AuSnBi intermetallic (F-43m); OFR2; density of states N(E) averaged over approximately EF ± 0.2 eV: 0.378 states/eV per atom; mean carrier speed at the Fermi energy: 7.364 10⁵ m/s
Al4N3Sb (Pmm2); DFT-LDA; density of states N(E) averaged over approximately EF ± 0.2 eV: 0.130 states/eV per atom
Mn2AlB2 MAB phase (Cmmm); DFT-LDA; density of states N(E) averaged over approximately EF ± 0.2 eV: 0.640 states/eV per atom; electron spin polarization in an energy window around EF: 19.65 %; maximum site-projected spin moment: 0.339 μB [observed: ordered moment = 0.71 μB (for Mn, 1.6 K, neutron powder diffraction)]
TiPd4 (I4/m), on the lattice of TiCu4; LAK; density of states N(E) averaged over approximately EF ± 0.2 eV: 0.793 states/eV per atom